Computed values

## SrSiO3 (P-1)
HSE06 results
calculated minimum direct band gap: 6.19 eV

## nickel subsulphide (Ni3S2) (Cmcm)
r2SCAN results
average volume per atom: 12.2 Å³ per atom
expt.: Ni3S2 (R32): volume 13.50 Å³/atom (diffraction)

## Mn3FeSb4 (P-3m1)
r2SCAN results
formation energy: -0.14 eV atom⁻¹

## BeMnCl4 (I-4), double counting: following, kelvin: 600
PBEsol+DMFT at 600 K results
mean long-time local moment on manganese in dynamical mean-field theory: 4.9 μB

## HfTa3C4 (Pm-3m)
r2SCAN results
formation energy: -0.80 eV atom⁻¹

## BaAc2Si2O8 (R-3m)
r2SCAN results
average volume per atom: 14.0 Å³ per atom

## Ba2CrMoF6 (I4/mmm)
PBE results
largest atomic magnetic moment: 3.23 μB
magnetic polarization J: 0.00 T
absolute value of the spin polarization at E_F: 0.0 %

## GdRu (Pm-3m)
r2SCAN results
crystal density: 10.78 g/cm³
crystal binding energy relative to isolated atoms: 5.37 eV atom⁻¹
total DOS at the Fermi energy: 0.616 per eV per atom

## Y2GeI2 (R-3m)
HSE06 results
calculated E_gap: 0.54 eV

## CoFe5O8 (R-3m)
r2SCAN results
average volume per atom: 10.3 Å³ per atom

## Cs4Mn2PdF12 (I41/amd)
r2SCAN+U results
largest atomic magnetic moment: 3.23 μB
magnetic polarization J: 0.00 T
min(E_non-FM) − E_FM: -3 meV per magnetic atom

## MgTiMo2O6 (Imm2)
r2SCAN+U results
average volume per atom: 11.7 Å³ per atom

## rock salt praseodymium mononitride
HSE06 results
remark: 4f levels left out
calculated E_gap: 0.54 eV
expt.: smallest direct gap 1.03 eV (optical absorption edge)

## NaNiF4 (Cmc21), transition: Néel
r2SCAN+U fit to orders, Monte Carlo results
T_N (fit to magnetic configurations): 93 K

## Th2Ru5PdC2 (P4/mmm), NM calculation
r2SCAN+rVV10 results
formation energy: -0.28 eV atom⁻¹

## Sr2Hf2Ta2O11 (P21/c)
HSE06 results
calculated minimum direct band gap: 5.42 eV
calculated SOC-corrected band gap: 5.22 eV
energy above the convex hull of competing phases: 25 meV/atom

## Lu6Cu2Sn (Immm)
r2SCAN results
formation energy: -0.32 eV atom⁻¹

## delafossite CuGaO2 (R-3m)
HSE06 results
calculated minimum direct band gap: 3.80 eV
crystal density: 6.25 g/cm³
expt.: density 6.034 g/cm³ (X-ray); CuGaO2 (Pna21): band gap 1.47 eV (powder, diffuse reflectance absorption edge)

## strontium ferrate(VI) (SrFeO4) (I41/amd)
r2SCANh results
largest atomic magnetic moment: 1.33 μB
magnetic polarization J: 0.00 T
min(E_non-FM) − E_FM: -11 meV per magnetic atom

## α-cobalt sulphate
r2SCAN results
crystal density: 3.87 g/cm³
crystal binding energy relative to isolated atoms: 4.58 eV atom⁻¹
expt.: density 3.87 g/cm³ (low-temperature orthorhombic, NiSO4 type, powder, 298 K)

## SrOsPtB2 (Fdd2)
PBE results
formation energy: -0.46 eV atom⁻¹

## BaMg2As2 (I4/mmm), temperature: 300
Boltzmann equation in PET-MAD, on a structure that the potential relaxed and DFT didn't results
average phonon thermal conductivity at 300 K from Boltzmann transport with an ML potential: 2.99 W m-1 K-1
largest principal value of the lattice thermal conductivity tensor at 300 K (machine learning interatomic potential, phonon BTE): 3.79 W m-1 K-1
MLIP-BTE phonon thermal conductivity at 300 K, minimised over all directions: 1.39 W m-1 K-1
ratio of maximum to minimum directional lattice thermal conductivity at 300 K from the Boltzmann transport equation with a machine learning interatomic potential: 2.73
average lattice thermal conductivity without isotope scattering at 300 K from the Boltzmann transport equation with a machine-learned interatomic potential: 3.14 W m-1 K-1
average phonon linewidth-to-frequency ratio at 300 K from the Boltzmann transport equation with a machine-learned interatomic potential: 2.2 %

## TlPt2O4 (P-1)
r2SCAN results
average volume per atom: 12.9 Å³ per atom

## WC-type chromium monocarbide
r2SCAN results
formation energy: 0.09 eV atom⁻¹

## Y3NiAl3Ge2 (P-62m)
PBE results
modulus of rigidity: 57 GPa
elastic modulus (E): 141 GPa

## Be2TiO4 (R-3)
r2SCAN results
modulus of rigidity: 62 GPa
elastic modulus (E): 164 GPa

## K2Al5Sb3O16 (P1)
r2SCAN results
total magnetic moment per atom: 0.00 μ_B/atom

## calcium titanium oxide (CaTiO3) (P4mm)
r2SCAN results
total magnetic moment per atom: 0.00 μ_B/atom

## lutetium scandium oxide (LuScO3) (R3c)
PBE results
average volume per atom: 12.8 Å³ per atom

## Y2PtI2 (P-3m1)
PBE results
formation energy: -1.28 eV atom⁻¹

## La3Pt3Bi4 (I-43d)
r2SCAN results
formation energy: -1.02 eV atom⁻¹

## CoFeO3 (R-3)
PBE results
average volume per atom: 9.5 Å³ per atom